DFT results

Task: estimate the r²SCAN0 result for orthorhombic CdS2SeZn2 (Imm2, No. 44).
Answer: computed E_g^dir 3.227 eV

Task: estimate the DFT-LDA result for orthorhombic Hf2N2Se (Immm, No. 71).
Answer: computed E_g^dir 1.756 eV

Task: estimate the DD-r²SCANH result for orthorhombic Al3AsP2 (Imm2, No. 44) (-1.6% isotropic strain within the (001) plane).
Answer: computed E_g^dir 2.460 eV

Q: What does WC give for trigonal AlInN2 (P3m1, No. 156) (+1.5% [0001] uniaxial strain, lateral dimensions fixed)?
A: The computed E_g^dir is 0.809 eV.
In the lab, Al0.5In0.5N (alloy, wurtzite, P63mc) shows an optical gap of 2.56 eV (film, sputtered on sapphire, degenerate n-type 10^20-10^21 cm-3, Burstein-Moss shifted).

Task: estimate the SCAN0 result for tetragonal GeHf3O8 (I-42m, No. 121).
Answer: computed E_g^dir 7.575 eV

Q: What does LAK give for monoclinic BaO3Te (P21/m, No. 11)?
A: The computed E_g^dir is 3.314 eV.
In the lab, it shows a smallest direct gap of 3.8 eV (powder, diffuse reflectance).

Q: What does GLLB-SC give for orthorhombic F2OSe (Pca21, No. 29)?
A: The computed E_g^dir is 6.602 eV.

Task: estimate the LC-ωPBE result for monoclinic Au2GeHgS2Te2 (C2, No. 5) (in the unit cell of Ag2HgGeS2Te2).
Answer: computed E_g^dir 5.984 eV

Q: What does HSE06 hybrid DFT give for trigonal O8P2SrZr (P-3, No. 147)?
A: The computed E_g^dir is 5.617 eV, the directional harmonic mean hole mass ⟨1/m_h*⟩⁻¹ is 2.132 m0, the G_VRH is 39.45 GPa, the Hill Young's modulus E_H is 100.0 GPa, the second-order elastic constant C11 is 168.1 GPa and the second-order elastic constant C12 is 92.46 GPa.

Q: What does evGW0@r²SCAN give for tetragonal GaIn2P2Sb (I-4m2, No. 119) (at 0.5 gigapascals)?
A: The computed E_g^dir is 0.890 eV.

Task: estimate the rVV10 result for triclinic Cd2Mg4Se5Te (P1, No. 1).
Answer: computed E_g^dir 1.505 eV

Task: estimate the PBE0 result for trigonal AgAuCl6 (P312, No. 149) (shear strain of +1.12% between the [0001] and [1-100] directions).
Answer: computed E_g^dir 1.586 eV